* Sr<sub>2</sub>Cu<sub>2</sub>O<sub>5</sub> (Pbam), -1.2% uniaxial deformation along [100]: HSE06 (remark: doubtful) calculated E<sub>g</sub> 0.43 eV
* Ba<sub>2</sub>CaMoO<sub>6</sub> (I4/m): PBEsol bulk modulus K 122 GPa
* NbS<sub>3</sub> (niobium trisulphide) (Cmcm): SG4 near-Fermi-level density of states (DOS, window half-width ≈ 0.2 eV) 0.259 states/eV per atom
* ZrNiPdSi2 (I-4m2): r2SCAN+rVV10 mean atomic volume 14.6 Å^3/atom
* C<sub>8</sub>H<sub>5</sub>ClN<sub>4</sub> (P-1), -0.5% isotropic strain within the (001) plane: r2SCAN+D3(BJ) mean atomic volume 10.9 Å^3/atom [experimental value: unstrained C8H5ClN4 (P-1): volume = 11.48 Å³/atom (187 K, diffraction)]
* TiW<sub>2</sub>AlC<sub>2</sub> (P6<sub>3</sub>/mmc), +1.5% isotropic strain within the (0001) plane: PBEsol mean atomic volume 12.2 Å^3/atom
* Sr<sub>2</sub>CuO<sub>2</sub>Cl<sub>2</sub> (SCOC) (I4/mmm): GAM (remark: doubtful: it includes the strain energy of another functional's geometry) enthalpy of formation -1.82 eV per atom
* Ti<sub>2</sub>V<sub>2</sub>Si<sub>2</sub>C (Cm): r²SCAN mean atomic volume 13.3 Å^3/atom
* Ta<sub>2</sub>O<sub>5</sub> (ditantalum pentoxide) (Cmmm), Cmmm symmetry prior to relaxation: PBEsol ε(0) 112.6 [experimental value: Ta2O5 (β): static permittivity = 24 (292 K, at 1 kHz)]
* ordered Hf<sub>0.75</sub>Zr<sub>0.25</sub>O<sub>2</sub> (Amm2), +1% isotropic strain within the (001) plane: evGW0@r2SCAN calculated E<sub>g</sub> 6.21 eV
* UGe<sub>2</sub> (uranium digermanide) (Cmmm), +4.5% biaxial strain in (100), no Poisson relaxation: HSE06 calculated E<sub>g</sub> 0.00 eV [experimental value: unstrained UGe2 (Cmmm): band gap = 0 eV (a metal, no gap)]
* Hf3Ti3CoSeS (P-6), -0.8% biaxial strain in the (0001) plane: r2SCAN+SOC mean atomic volume 16.2 Å^3/atom
* Zr<sub>4</sub>MoGa (P4/mcc): vdW-DF-cx (remark: doubtful: it includes the strain energy of another functional's geometry) enthalpy of formation -0.20 eV per atom
* CuZn<sub>5</sub> (Cmmm): MACE-MPA-0 (machine-learned potential) mean atomic volume 14.1 Å^3/atom
* Hf<sub>2</sub>FeCo (P4/mmm): PBEsol volumetric mass density 13.13 g cm⁻³, mean NN distance 2.684 angstrom, cell length a 3.106 angstrom, mean distance d<sub>avg</sub> of the 8 nearest atoms from the Hf site 2.686 angstrom
* CsLiSe (Cmcm): PBEsol0 calculated E<sub>g</sub> 3.35 eV
* PdNiSi (P4/nmm), cell parameters taken from PdNiGe: HSE06 calculated E<sub>g</sub> 0.00 eV
* VRh<sub>3</sub> (Pm-3m), -1.6% isotropic strain within the (001) plane: PBEsol average Fermi velocity 4.909 10⁵ m/s, total energy per atom referenced to zero strain 10.85 meV per atom, direction-averaged in-plane stress σ<sub>ip</sub> (positive for tension) -8.445 GPa
* B1 gallium mononitride, +1.5% biaxial strain in (110), no Poisson relaxation: r2SCAN+rVV10 total energy per atom referenced to zero strain 7.954 meV per atom, direction-averaged in-plane stress σ<sub>ip</sub> (positive for tension) 8.811 GPa
* La<sub>2</sub>Pt<sub>3</sub>ZnSn<sub>4</sub> (P-4m2), -1.5% isotropic strain within the (001) plane: PBEsol calculated E<sub>g</sub> 0.00 eV
* Ti<sub>3</sub>Co<sub>2</sub>Ni (C2/c): r²SCAN cell length a 4.942 angstrom, lattice constant b 13.56 angstrom, unit-cell parameter c 4.949 angstrom, volumetric mass density 6.697 g cm⁻³, mean NN distance 2.446 angstrom, ∠(a, c) of the conventional cell 106.7 deg
* Ga<sub>2</sub>Al<sub>4</sub>P<sub>3</sub>Sb<sub>3</sub> (P-4m2), -1.2% isotropic strain within the (001) plane: rMGGAC hole effective mass (harmonic mean over directions) 0.272 m0
* 2H-tungsten(IV) telluride (P6<sub>3</sub>/mmc): HSE03 calculated E<sub>g</sub> 1.11 eV [experimental value: WTe2 (1T' monolayer, Pmn21): band gap = 0.06 eV (monolayer, film, ARPES)]
* ordered Sr<sub>0.5</sub>Ca<sub>0.5</sub>F<sub>2</sub> (P4/mmm), -1% isotropic strain within the (001) plane: HSE06 mean atomic volume 14.8 Å^3/atom
* La<sub>4</sub>Au<sub>3</sub>Ge (Pmm2): r²SCAN near-Fermi-level density of states (DOS, window half-width ≈ 0.2 eV) 0.849 states/eV per atom, G<sub>H</sub> 18.46 GPa, Young's modulus (Voigt–Reuss–Hill average) 50.72 GPa, polycrystalline Poisson's ratio ν (Hill average) 0.374, longitudinal wave speed c<sub>L</sub> in a polycrystal 3.174 km s⁻¹, polycrystalline shear wave velocity 1.425 km s⁻¹
* MnPdN<sub>2</sub> (I-42d): PET-OMat-S (machine-learned potential) (remark: without LO-TO splitting) highest optical phonon frequency at Γ 839 cm^-1
* Cu<sub>2</sub>CrBr<sub>6</sub> (R3), cell parameters taken from Cu<sub>2</sub>CrCl<sub>6</sub>: HSE06 highest spin moment of any atom 3.018 μ_B
* CaAgCl<sub>4</sub> (I4/mcm): OFR2 calculated E<sub>g</sub> 0.00 eV
* Cu<sub>2</sub>CdSnS<sub>4</sub> (copper cadmium tin sulphide) (C2): TASK calculated E<sub>g</sub> 0.00 eV [experimental value: Cu2CdSnS4 (tetragonal, I-42m): band gap = 1.4 eV]
* ordered InAs<sub>0.25</sub>Sb<sub>0.75</sub> (I-42m): PET-OMAD-S (machine-learned potential) enthalpy of formation -0.10 eV per atom
* Mn2FeCo4Ni5 (Pmm2): PBEsol+DMFT largest lasting magnetic moment of any d shell in the paramagnetic regime 3.099 μ_B, max. d-shell μ<sub>inst</sub> 3.375 μ_B
* Ni<sub>5</sub>Cu<sub>2</sub>Al<sub>7</sub> (Cmmm): BLYP near-Fermi-level density of states (DOS, window half-width ≈ 0.4 eV) 0.307 states/eV per atom